We ran GGA-PBEsol on elpasolite Cs2NaInF6 (remark: without LO-TO splitting) and found that its ω_max(Γ) is 471 cm-1.
We ran GGA-PBE on barium fluoride (space group Fm-3m) (fixed SrF2 cell) (remark: doubtful; without LO-TO splitting) and found that its ω_max(Γ) is 328 cm-1. Experiment gives unstrained BaF2 (fluorite, Fm-3m) a highest zone-centre phonon of 240.9 cm⁻¹ (single crystal, 300 K, Raman spectroscopy).
When Pb3SSe2 (space group P-3m1) is calculated with GGA-PBE (remark: without LO-TO splitting), the ω_max(Γ) is 192 cm-1.
We ran GFN1-xTB (tight binding) on r-boron nitride (space group R3m) (remark: without LO-TO splitting) and found that its ω_max(Γ) is 1255 cm-1. In the lab, it shows a highest zone-centre phonon of 1366 cm⁻¹ (rhombohedral, ABC stacking, powder, Raman spectroscopy).
When B2 PdAl (space group Pm-3m) is calculated with MEAM (force field) (remark: without LO-TO splitting), the ω_max(Γ) is 258 cm-1.
We ran GFN1-xTB (tight binding) on 2H-tungsten diselenide (-1.6% [1-100] uniaxial strain) (remark: without LO-TO splitting) and found that its ω_max(Γ) is 313 cm-1. In the lab, unstrained WSe2 (P63/mmc) shows a highest zone-centre phonon of 310 cm⁻¹ (resonant Raman scattering).
When NbP (space group I41md) (-1.5% uniaxial strain along [001]) is calculated with GGA-PBEsol (remark: without LO-TO splitting), the ω_max(Γ) is 397 cm-1. In the lab, unstrained NbP (non-centrosymmetric body-centred tetragonal (NbAs type), I41md) shows a highest zone-centre phonon of 389.2 cm⁻¹ (single crystal, 300 K, polarized micro-Raman).
When a freestanding sheet of MoSSe (+1% in-plane biaxial strain) is calculated with GFN1-xTB (tight binding) (remark: without LO-TO splitting), the ω_max(Γ) is 372 cm-1.
We ran MACE-MPA-0 (machine-learned potential) on KBiGe2O6 (space group I-42m) (remark: without LO-TO splitting) and found that its ω_max(Γ) is 655 cm-1.
We ran SevenNet-0 (machine-learned potential) on RuCo2TiSi4 (space group R-3m) (remark: without LO-TO splitting) and found that its ω_max(Γ) is 390 cm-1.
We ran LDA on a freestanding sheet of stannous oxide (+4% in-plane biaxial strain) (remark: without LO-TO splitting) and found that its ω_max(Γ) is 499 cm-1.
When SiGe (space group P63mc) (-4.5% biaxial strain in the (0001) plane) is calculated with PET-OMat-S (machine-learned potential) (remark: without LO-TO splitting), the ω_max(Γ) is 516 cm-1. In experiments on Si0.5Ge0.5 (diamond-type random alloy, Fd-3m), the highest zone-centre phonon is 490 cm⁻¹ (film, 300 K, Raman scattering).